First-principles data

[r2SCAN] rock-salt zirconium monocarbide (No. 225), uniaxial [111] strain of -1%: volume = 13.0 Å³ per atom [expt.: unstrained ZrC (Fm-3m): volume = 12.98 Å³/atom (298 K, diffraction)]
[EAM (force field)] Mo2Ni9Ti (No. 69): volume = 12.0 Å³ per atom
[PBEsol] Ni2SbSn (No. 187), (0001) plane strained biaxially by -1.2%: volume = 16.5 Å³ per atom
[HSE06] Sc3Si5 (No. 189): volume = 16.6 Å³ per atom